1. AgBr2 (space group P4/nmm, tetragonal), (113) facet: r²SCAN+rVV10 surface energy σ 0.22 J m-2
2. V3W6Mo2 (space group C2/m, monoclinic): r2SCAN meta-GGA E_f -0.09 eV atom⁻¹
3. YP3N6 (space group Fdd2, orthorhombic), temperature: 300: r2SCAN meta-GGA largest eigenvalue of κ_lat (r2SCAN, phonon BTE, T = 300 K) 11.32 W/(m K), lattice contribution to the thermal conductivity at 300 K (directional average, single isotope per element, r2SCAN + BTE) 10.04 W/(m K), r2SCAN BTE 4ph share of heat-carrying phonon scattering at T = 300 K 4.0 %, r2SCAN BTE mean free path Λ50 at 50% thermal conductivity accumulation at 300 K 78.3 nm, lattice thermal conductivity κa at 300 K from r2SCAN BTE calculations 10.05 W/(m K), κL along b at 300 K (r2SCAN, phonon BTE) 11.32 W/(m K)
4. lead scandium antimonate (space group R3, rhombohedral): r2SCAN meta-GGA calculated electronic band gap 3.43 eV
5. CsGeH3 (space group P21/m): DD-r²SCANH with spin-orbit coupling Eg^dir − Eg (DD-r2SCANH) 0.30 eV
6. AgZn2InSe4 (space group I-42m, tetragonal): r2SCAN meta-GGA E_f -0.68 eV atom⁻¹
7. Be5Te4Se (space group I-4, tetragonal): r²SCAN+rVV10 shear elastic modulus 45 GPa, modulus of elasticity in tension 110 GPa
8. AlNb2O6 (space group P42/mnm, tetragonal): r2SCAN meta-GGA bulk elastic modulus 248 GPa
9. Co5Be3GeSi (space group R3m, rhombohedral): r2SCAN meta-GGA mean atomic volume 9.5 Å^3/atom
10. Si4P4SeS (space group Cm, monoclinic): r2SCAN meta-GGA shear elastic modulus 36 GPa, modulus of elasticity in tension 86 GPa
11. Cu2AuTaTe4 (space group P-42m): r²SCAN+rVV10 theoretical density 7.81 g/cm3, signed distance to the hull of all other phases (positive above) -5 meV/atom, energy of cohesion 4.07 eV atom⁻¹
12. calcium silicon nitride (space group I-42d, tetragonal): HSE06 hybrid DFT calculated direct band gap 5.57 eV [experiment: CaSiN2 (orthorhombic, Pbca): optical gap = 4.16 eV (approximate value, diffuse reflection spectrum)]
13. silicon phosphide (space group P-3m1, trigonal): r2SCAN meta-GGA mean atomic volume 21.7 Å^3/atom [experiment: SiP (Cmc21): volume = 20.64 Å³/atom (293 K, diffraction)]
14. theta-copper dialuminide (space group I4/mcm, tetragonal): r²SCAN+rVV10 mean atomic volume 14.3 Å^3/atom [experiment: volume = 14.96 Å³/atom (diffraction)]
15. NiPd3O8 (space group P4332, cubic): r2SCAN meta-GGA bulk elastic modulus 98 GPa
16. NiAs2O4 (space group P42/mbc, tetragonal): r²SCAN+U E_f -1.36 eV atom⁻¹